* dicalcium nitride, thin (11-20)-oriented layer, about 9 Å thick, with strontium in place of the outermost calcium: PBE workfunction 2.27 eV
* cubic zirconium mononitride, (110) facet, 9.7 Å slab: PBEsol mean nearest-neighbor separation 2.200 angstrom, film thickness measured between the outermost atomic centers 7.888 angstrom, shortest interatomic contact 2.158 angstrom
* Mg2Cd2ZnTe5 in Cm: r2SCAN a 15.08 angstrom, cell length b 4.539 angstrom, unit-cell parameter c 11.14 angstrom
* Bi3Sb in Cm: PBE (remark: doubtful) electronic density of states near the Fermi level (within about 0.2 eV) 0.090 states/eV per atom
* baddeleyite-type TaNO, (001) facet, 7.7 Å slab: PBE calculated energy gap 1.92 eV; vs experimental value: bulk TaNO (P21/c): band gap 2.4 eV (powder, diffuse reflectance)
* Fe2CoAg in Pmmm, (110) facet, 4.3 Å slab: PBE E_surf 1.49 J m⁻²
* tin carbide in P63mc, N dopant on a C site (NC) (site 2 of 3), 1 in every 24 substituted: r2SCAN+D3(BJ) (remark: doubtful: it includes the strain energy of another functional's geometry) ΔE_sub -0.28 eV
* zirconium diboride, thin (11-20)-oriented layer, ~9 Å thick: r2SCAN+rVV10 workfunction 4.01 eV
* W2SSe3 in Pmc21, 2D slab, 1L: HSE06@PBE (remark: doubtful) electron affinity (EA) 3.44 eV
* CoNiSi4 in C2/m, (100) facet, 12.3 Å slab: LDA (remark: doubtful: it includes the strain energy of another functional's geometry) E_surf 1.64 J m⁻²
* SnGeSb4Te8 in Cm: PET-MAD-S 1.6+D3(BJ) (machine-learned potential) (remark: without LO-TO splitting) highest-frequency Γ mode without LO–TO splitting 182 cm^-1
* TaTi in Pm-3m: MACE-MPA-0 (machine-learned potential) ΔH_mix from the Im-3m end members Ta and Ti 63.71 meV atom⁻¹